compound  symmetry  case  observed  functional  remark  result
Ga₂NiS₂Se₂  C2  -  -  SevenNet-l3i5 (machine-learned potential)  -  softest optical mode frequency at q = 0 (negative if unstable) 65.81 1/cm
InB₂AlN₄  P4̄m2  -  -  r²SCAN  -  mass per unit volume 5.049 g/cm^3; average nearest-neighbor distance 1.737 Å; lattice constant a 2.868 Å; c-axis length 8.776 Å; average of the 4 shortest interatomic distances from the B site 1.662 Å
AgMg  R3̄m  ε_biax = -4.5% in the (0001) plane  -  PBEsol+SOC  doubtful  mean magnitude of the group velocity on the Fermi surface 10.62 10⁵ m/s
ordered Mg₀.₅Zn₀.₅O  P4/mmm  ε_biax = +1.5% in the (001) plane  Mg0.5Zn0.5O (alloy, P63mc): band gap 4.5 eV (film)  GW (G0W0 from PBE)  -  computed smallest direct gap 4.271 eV
CoBaSO  Cmcm  uniaxially strained by +2.25% along [010]  unstrained CoBaSO (orthorhombic, BaZnSO type, Cmcm): ordered moment 2.75 μB (for Co, neutron powder diffraction)  PBEsol  -  electronic DOS in a window of about ±0.2 eV centered on the Fermi energy 0.642 states/eV per atom; max. atomic spin moment m_s 2.200 μ_B; total energy per atom referenced to zero strain 1.919 meV/atom; axial stress under uniaxial loading (tensile positive) 1.519 GPa
NbZrHf₂Si₄  Pmm2  -  -  PET-OMat-S (machine-learned potential)  -  heat of formation -0.5 eV/atom
CoAs₆Te₂  P6̄2m  -  -  r²SCAN  -  average volume per atom 22 A^3/atom
HfNiO₃  R3c  using the NiTiO₃ cell parameters  -  r²SCAN  -  net magnetization 0.0 Bohr magnetons per atom
wurtzite ZnO  -  uniaxially strained by +0.8% along [11̄00]  unstrained ZnO (P63mc): band gap 3.2 eV (bulk)  PBE  -  computed smallest direct gap 0.732 eV
CdF₂  Pbcn  -  CdF2 (Fm-3m): smallest direct gap 8.4 eV  LDA  -  computed smallest direct gap 2.665 eV
CdBe₃O₄  I4̄2m  -  -  PBE  -  mass per unit volume 4.717 g/cm^3; average nearest-neighbor distance 1.751 Å; lattice constant a 4.251 Å; c-axis length 7.928 Å; average of the 4 shortest interatomic distances from the Cd site 2.117 Å
rock-salt LaS  Fm-3m  -  -  LDA  without LO-TO splitting  maximum zone-center phonon frequency (no LO-TO splitting) 273 1/cm
MoNi₆Si₆  P6/mmm  -  -  PBEsol  -  electronic DOS in a window of about ±0.4 eV centered on the Fermi energy 0.417 states/eV per atom
Pb₅C₃  Pmm2  -  -  LAK  -  electronic DOS in a window of about ±0.2 eV centered on the Fermi energy 0.239 states/eV per atom
ordered Ge₀.₅Si₀.₅O₂  I4₁md  ε_biax = -1% in the (001) plane  -  rigid-ion Morse (force field)  -  average volume per atom 9 A^3/atom
GeSi2N4  Pm  +1.6% uniaxial strain along [001]  -  PBEsol  -  average volume per atom 11 A^3/atom